formula; space group; theory; volume [Å3/atom]; experiment
Zn6S5Se; C2; HSE; 20; -
MgTe; Fm-3m, No. 225; HSE; 26; MgTe (P63mc): volume 32.42 Å³/atom (diffraction)
Li16Au3Cu; I4/m, No. 87; MACE-MPA-0 (machine-learned potential); 16; -
Al3Sc2La; P4/mmm, No. 123; MACE-MPA-0 (machine-learned potential); 22; -
PtSeS; P2/m, No. 10; HSE06+D3; 21; -
Al16Ir2TiHf3; I4mm, No. 107; PBEsol+D3(BJ)-ATM; 16; -
Au3Pd3V2; Fmmm, No. 69; SevenNet-0 (machine-learned potential); 16; -
Ga2Zn3AlCu10; Amm2, No. 38; GGA-PBEsol; 12; -
Au3In; Pmmn; MACE-MPA-0 (machine-learned potential); 19; volume 17.98 Å³/atom (diffraction)
GaAl3Cu4Y2; Amm2, No. 38; PET-OMAD-S (machine-learned potential); 17; -
CdMgZn4O6; Cm; GGA-PBEsol; 13; -
NaCdAs; F-43m; r²SCAN; 23; NaCdAs (Pnma): volume 22.71 Å³/atom (diffraction)
HfY2P3; I4/mmm, No. 139; SevenNet-l3i5 (machine-learned potential); 21; -
WAs4; C2/c, No. 15; GGA-PBEsol; 19; -
Pt5Ti; Cmmm, No. 65; GGA-PBEsol; 15; -
Ir2Zr; Fd-3m, No. 227; mBEEF; 16; volume 16.61 Å³/atom (diffraction)
ZnHg7Se2Te4S2; P1; GGA-PBEsol; 30; -
Ta2MnFe; P4/mmm; GGA-PBEsol; 14; -
Ga2SiSe; I-42d; GGA-PBEsol; 23; -
Ga2BP3; P3m1, No. 156; r2SCAN+D3(BJ)-ATM; 17; -
Pb2Sb2O4ICl; Amm2, No. 38; AM05; 21; -
YZr2N3; P-3m1; PET-MAD-S 1.6 (machine-learned potential); 13; -
CdZnAu4Si2Se8; Pm, No. 6; GGA-PBEsol; 24; -
La2S3; Fddd; HSE; 32; La2S3 (Pnma): volume 25.78 Å³/atom (diffraction)